Calculated properties

NaNbS₂ (P6₃/mmc), -3% biaxial strain parallel to (112̄0) | CHGNet 0.3.0 (machine-learned potential) | volume 17.5 Å³ per atom; vs experiment: unstrained NaNbS2 (P63/mmc): volume 17.81 Å³/atom (diffraction)
Hf2ZrSSe5 (P3m1), -1.6% biaxial strain in the (0001) plane | DFT-LDA | volume 22.4 Å³ per atom